Simulation summary

## cubic Ag3PO4
vdW-DF-cx results
computed energy gap: 0.14 eV

## YMnO3 (P6_3cm, hexagonal), on the r2SCAN+U structure
PBE0 results
computed energy gap: 3.35 eV
measured: optical gap 1.35 eV (powder, absorption edge)

## Bi3O4Cl (C2/c, monoclinic)
r2SCANh results
computed energy gap: 3.73 eV
measured: optical gap 2.79 eV (powder, indirect)

## tetragonal Ru2Ge3
HSE06 results
computed energy gap: 0.81 eV
measured: band gap 0.34 eV (tetragonal (high-temperature), high-temperature phase, from resistivity, resistivity vs temperature)

## zinc-blende ZnTe
HSE06, corrected for spin-orbit coupling results
computed energy gap: 1.84 eV
measured: band gap 2.25 eV (zinc blende)

## monoclinic HfO2 (P21/c), on the r2SCAN structure
an optimally tuned hybrid with spin-orbit coupling results
computed energy gap: 6.38 eV
measured: band gap 5.7 eV (monoclinic)

## tetragonal BiOI (P4/nmm, tetragonal), on the r2SCAN+rVV10 structure
an optimally tuned hybrid with spin-orbit coupling results
computed energy gap: 2.32 eV
measured: band gap 1.89 eV (298 K, indirect, optical absorption)

## β-HfB2O5
optB86b-vdW results
computed energy gap: 4.41 eV

## ZnSc2S4 (Fd-3m), on the r2SCAN structure
QSGW with the vertex results
computed energy gap: 2.27 eV
measured: optical gap 2.1 eV (spinel, optical absorption)

## pyrophanite (MnTiO3) (R-3)
RPBE results
computed energy gap: 1.56 eV

## rock-salt NdN, on the r2SCAN structure
CAM-B3LYP results
remark: 4f levels left out
computed energy gap: 3.22 eV

## wurtzite GaN, on the r2SCAN structure
G₀W₀@r2SCAN results
computed energy gap: 3.50 eV
measured: band gap 3.36 eV (300 K, direct)

## BaFe12O19 (P6_3/mmc, hexagonal)
HSE06 results
computed energy gap: 2.72 eV

## NdFeO3 perovskite, on the r2SCAN+U structure
B3LYP results
remark: 4f levels left out
computed energy gap: 3.55 eV
measured: optical gap 2.06 eV (orthorhombic)

## scheelite-type BaMoO4 (I4_1/a, tetragonal), on the r2SCAN structure
HSE06 results
computed energy gap: 5.58 eV
measured: optical gap 4.47 eV (scheelite, powder, ball-milled 30 min at 850 rpm, crystallite size 27 nm, UV-Vis absorption)

## K3Cr2P3S12 (P21/c)
BLYP results
remark: it relaxed far from the starting structure
computed energy gap: 1.63 eV

## Cs3Bi2Br9 (P-3m1)
HSE06+D3 results
computed energy gap: 3.13 eV
measured: optical gap 2.58 eV (layered vacancy-ordered triple perovskite, powder, 300 K, diffuse reflectance)

## Rb3Ta2AsS11 (Cc, monoclinic), on the r2SCAN+rVV10 structure
CAM-B3LYP results
computed energy gap: 5.61 eV
measured: optical gap 2.21 eV (powder, electronic absorption spectroscopy)

## HgCl (I4/mmm, tetragonal)
HSE06 results
computed energy gap: 4.13 eV
measured: band gap 3.5 eV

## LiSrAl3N4 (P-1), on the r2SCAN structure
DD-r2SCANH with spin-orbit coupling results
computed energy gap: 4.94 eV
measured: optical gap 4.7 eV

## calciotantite (CaTa4O11)
HSE06 results
computed energy gap: 5.16 eV
measured: band gap 4.4 eV (powder)

## Ca4Al6WO16 (I-43m)
AM05 results
computed energy gap: 4.18 eV

## huntite-type GdFe3(BO3)4
r2SCAN results
computed energy gap: 1.92 eV

## pyrite-type PtAs2, on the r2SCAN structure
HSE06 with spin-orbit coupling results
computed energy gap: 0.64 eV
measured: band gap 0.8 eV (polycrystal, thermal gap, approximate, sintered sample, from 700-1000 K data, resistivity vs temperature)

## Rh2S3 (Pbcn, orthorhombic), on the r2SCAN structure
LC-ωPBE results
computed energy gap: 5.43 eV
measured: band gap 0.8 eV (orthorhombic, thermal gap)

## K2Au2SnS4 (P-1, triclinic)
r2SCAN0 results
computed energy gap: 3.74 eV
measured: band gap 2.78 eV

## γ-Si3N4
PBE0 results
computed energy gap: 5.54 eV
measured: band gap 4.8 eV (c (cubic))

## alpha-CuN3
PBE0 results
computed energy gap: 4.10 eV
measured: band gap 4.17 eV

## Ru2VSi (Fm-3m)
r2SCAN0 results
computed energy gap: 0.72 eV

## K2ReH9 (P-62m, hexagonal), on the r2SCAN structure
G₀W₀@r2SCAN results
computed energy gap: 7.95 eV

## 1T-ZrS2 (P-3m1, trigonal), on the r2SCAN+rVV10 structure
QSGW results
computed energy gap: 2.19 eV
measured: band gap 1.68 eV (C6, indirect)

## trigonal SbI3, on the r2SCAN+rVV10 structure
HISS results
computed energy gap: 2.80 eV
measured: band gap 2.1 eV (single crystal, 295 K, optical absorption)